{"formula": "Ca3Pd2Ag", "sg": "Cmmm", "xc": "r2SCAN meta-GGA", "volume [Å³ per atom]": 22.6}
{"formula": "Cu₃RhPu₂", "sg": "#166", "xc": "r2SCAN meta-GGA", "volume [Å³ per atom]": 16.7}
{"formula": "Ir₃Rh₁₃", "sg": "#38", "xc": "r2SCAN meta-GGA", "volume [Å³ per atom]": 13.8}
{"formula": "Au₉Ag₂Mg", "sg": "#123", "xc": "r2SCAN meta-GGA", "volume [Å³ per atom]": 17.4}
{"formula": "Ga₂Ir₂Sr", "sg": "#129", "xc": "r2SCAN meta-GGA", "volume [Å³ per atom]": 19.0}
{"formula": "Ca(SeH)I", "sg": "P63mc", "xc": "r2SCAN+rVV10", "volume [Å³ per atom]": 29.1}
{"formula": "GaSr₄ON₃", "sg": "#61", "xc": "r2SCAN meta-GGA", "volume [Å³ per atom]": 17.7, "experiment": "volume = 18.52 Å³/atom (150 K, diffraction)"}
{"formula": "In₄CuIr", "sg": "#123", "xc": "r2SCAN meta-GGA", "volume [Å³ per atom]": 21.1}
{"formula": "Tutton's salt Tl₂Co(SO₄)₂·6H₂O", "xc": "r2SCAN+U", "volume [Å³ per atom]": 10.9}
{"formula": "CsPdI2Br6", "sg": "C2", "xc": "r2SCAN+rVV10", "volume [Å³ per atom]": 41.0}
{"formula": "Ni₂K₃Cl₇", "sg": "#139", "xc": "r2SCAN+U", "volume [Å³ per atom]": 24.3}
{"formula": "CoFeW", "sg": "#74", "xc": "r2SCAN meta-GGA", "volume [Å³ per atom]": 12.5}